Computed values

DFT-r2SCAN gives Au4Sr2Zn5 (space group Fmmm) an absorption cross section per unit volume of a small sphere in water from 400 to 700 nm of 22 μm²/μm³ and an absorption cross section per unit volume of a small sphere in water from 700 to 1350 nm of 4.8 μm²/μm³. DFT-r2SCAN gives AlNiY (space group Pnma) an Y 4d partial density of states at the Fermi level per eV per Y atom of 0.55, a Ni 3d partial density of states at the Fermi level per eV per Ni atom of 0.30 and an Al 3p partial density of states at the Fermi level per eV per Al atom of 0.42. DFT-r2SCAN predicts that Zn2HfO4 (space group C2/m) has a zinc electric field gradient (Vzz) of 6.47 ×10²¹ V/m², a Zn quadrupolar asymmetry parameter ηQ of 0.83, a magnitude of the Zn quadrupole coupling constant of 19.1 MHz, a highest-frequency Zn NQR line of 5.20 MHz, a hafnium electric field gradient (Vzz) of 18.9 ×10²¹ V/m² and a Hf quadrupolar asymmetry parameter ηQ of 0.38. DFT-r2SCAN predicts that ordered Zr0.5Ti0.5In (space group P4/mmm) has an ε″ (interband, 0.5 eV) of 37, an ε″ (interband, 0.75 eV) of 35, an ε″ (interband, 1 eV) of 35, an ε″ (interband, 1.25 eV) of 27, an ε″ (interband, 1.5 eV) of 19 and an ε″ (interband, 2 eV) of 16. DFT-r2SCAN predicts that Ag2F8Si (space group C2/m) has a CBM effective mass of 4.90 mₑ. r²SCAN+rVV10 predicts that C16H12CdN10O6 (space group P-1) has an elastic constant C11 of 58.0 GPa, an elastic constant C12 of 15.3 GPa, an elastic constant C13 of 12.2 GPa, an elastic constant C22 of 29.9 GPa, an elastic constant C23 of 6.3 GPa and an elastic constant C33 of 20.0 GPa. DFT-HSE06 gives olivine-type S4Tm2Zn (remark: 4f levels left out) a calculated minimum direct band gap of 3.37 eV. Measurements on it find a band gap of 3.6 eV (olivine type). DFT-r2SCAN predicts that Ga2Te2Ti5 (space group Cmce) has a formation enthalpy of -0.63 eV/atom. r²SCAN+rVV10 shifted to the HSE06 gap gives Br6Cs2InLi (space group R-3m) an energy at which direct absorption first reaches 1 per micrometre of 3.74 eV, a calculated absorption onset relative to the band gap of 0.32 eV, an energy at which direct absorption first reaches 10 per micrometre of 4.23 eV, a 589 nm absorption coefficient due to k-conserving transitions of 0.00 per μm and a maximum theoretical PV efficiency for a 0.5-micrometer-thick absorber (direct absorption only) of 0.5 %. DFT-r2SCAN predicts that LiO2 (space group Pbca) has a number of electrons in occupied 2p states per O atom of 4.3 and a normalized first moment of the occupied O 2p projected density of states about the VBM of -4.65 eV. r²SCAN+rVV10 gives Cl8RbSbSr2 (space group P2/m) a magnitude of the Sr quadrupole coupling constant of 33.5 MHz, a highest-frequency Sr NQR line of 5.50 MHz, an antimony electric field gradient (Vzz) of 6.01 ×10²¹ V/m², a Sb quadrupolar asymmetry parameter ηQ of 0.14, a magnitude of the Sb quadrupole coupling constant of 78.9 MHz and a highest-frequency Sb NQR line of 23.6 MHz. r²SCAN+U predicts that Mg14ZnCoO16 (space group P4/mmm) has a DOS effective mass md* of the conduction band of 22 mₑ, a 300 K effective density of conduction-band states NC of 2.5e+21 cm^-3, a splitting between the lowest CB and the next like-spin CB of 0.75 eV, a hole mass of 13 mₑ, a mh* (DOS) of 11 mₑ and a valence-band effective DOS at 300 K of 9.4e+20 cm^-3. DFT-r2SCAN predicts that KCa7Si3O12F3 (space group P31c) has a CBM effective mass of 0.61 mₑ. DFT-r2SCAN gives MgTiZn2 (space group P4/mmm) a cell volume per atom of 16.1 Å3/atom. DFT-r2SCAN predicts that ordered Ba0.5Sr0.5Sn (space group Pmc21) has a Bader volume averaged over Ba sites of 31.8 Å³, a Bader volume averaged over Sr sites of 24.0 Å³ and a Bader volume averaged over Sn sites of 46.7 Å³. DFT-r2SCAN gives W2O3(PO4)2 (space group Pnnm) a DOS effective mass md* of the conduction band of 7.8 mₑ, a 300 K effective density of conduction-band states NC of 5.4e+20 cm^-3, an energy offset of the second conduction band from the first of 0.00 eV, a hole mass of 4.8 mₑ, a mh* (DOS) of 9.3 mₑ and a valence-band effective DOS at 300 K of 7.1e+20 cm^-3. DFT-r2SCAN gives Ni2Si2Tm (space group I4/mmm) a nickel electric field gradient (Vzz) of 0.21 ×10²¹ V/m², a Ni quadrupolar asymmetry parameter ηQ of 0.00, a magnitude of the Ni quadrupole coupling constant of 0.822 MHz, a highest-frequency Ni NQR line of 0.411 MHz, a silicon electric field gradient (Vzz) of 1.82 ×10²¹ V/m² and a Si quadrupolar asymmetry parameter ηQ of 0.00. r²SCAN+U predicts that Fr2CrCl5·4H2O (space group C2/c) has a net magnetic moment μ of 0.15 μB/atom. DFT-r2SCAN predicts that ordered Mg0.25Zn0.75Zr (space group P4/mmm) has a number of electrons in occupied 4d states per Zr atom of 3.5, an occupied Zr 4d band center relative to the Fermi level of -1.55 eV, a number of electrons in occupied 3d states per Zn atom of 9.9 and an occupied Zn 3d band center relative to the Fermi level of -7.15 eV. DFT-r2SCAN gives Mg3Pd (space group P63cm) a Pd 4d partial density of states at the Fermi level per eV per Pd atom of 0.12. DFT-r2SCAN predicts that At2HfO7 (space group Cmcm) has a calculated minimum direct band gap of 3.30 eV, a calculated band-gap energy (incl. SOC) of 2.39 eV and a calculated spin-orbit-corrected direct band-gap energy of 2.47 eV. DFT-HSE06 gives RbKAsH (space group Cm) a calculated energy gap of 1.80 eV. r²SCAN+U gives MnO6Ta2 (space group P-31m) a net magnetic moment μ of 0.00 μB/atom. DFT-r2SCAN gives AlCCr2 (space group R-3m) an ε″ (interband, 3 eV) of 15 and an ε″ (interband, 5 eV) of 13. DFT-r2SCAN predicts that Mn4Ta3V (space group P4/mmm) has an ε″ (interband, 0.5 eV) of 37, an ε″ (interband, 0.75 eV) of 26, an ε″ (interband, 1 eV) of 25, an ε″ (interband, 1.25 eV) of 33, an ε″ (interband, 1.5 eV) of 31 and an ε″ (interband, 2 eV) of 27. DFT-r2SCAN gives Y2Au2Si3 (space group Cmcm) a L* (CIELAB colour) of 78, a redness (a*) of 0.00, a CIELAB b* (+ yellow, − blue) of 4 and a CIELAB chroma C* of 4. DFT-r2SCAN predicts that Hf3NiPdAuAl3 (space group P-6) has an ε″ (interband, 3 eV) of 15 and an ε″ (interband, 5 eV) of 9.8. DFT-r2SCAN predicts that Al3FeRu2 (space group P4/mmm) has a number of electrons in occupied 3d states per Fe atom of 6.8, an occupied Fe 3d band center relative to the Fermi level of -2.84 eV, a number of electrons in occupied 4d states per Ru atom of 7.7, an occupied Ru 4d band center relative to the Fermi level of -2.37 eV, a number of electrons in occupied 3p states per Al atom of 2.1 and an occupied Al 3p band center relative to the Fermi level of -3.97 eV. DFT-r2SCAN predicts that Ag2Al4LaSi (space group P4/nmm) has an ε″ (interband, 0.5 eV) of 51, an ε″ (interband, 0.75 eV) of 40, an ε″ (interband, 1 eV) of 30, an ε″ (interband, 1.25 eV) of 26, an ε″ (interband, 1.5 eV) of 23 and an ε″ (interband, 2 eV) of 21. DFT-r2SCAN gives Ca3MgSr2 (space group Cmmm) an ε″ (interband, 0.5 eV) of 75, an ε″ (interband, 0.75 eV) of 32, an ε″ (interband, 1 eV) of 18, an ε″ (interband, 1.25 eV) of 13, an ε″ (interband, 1.5 eV) of 8.1 and an ε″ (interband, 2 eV) of 4.1. DFT-r2SCAN predicts that AlSbO4 (space group I41md) has a number of electrons in occupied 2p states per O atom of 5.1 and a normalized first moment of the occupied O 2p projected density of states about the VBM of -3.20 eV. DFT-HSE06 predicts that GeS (space group Cmcm) has a calculated energy gap of 0.83 eV. When GeS (orthorhombic layered alpha-GeS, Pnma) is measured, the band gap is 1.69 eV (0 K, optical absorption).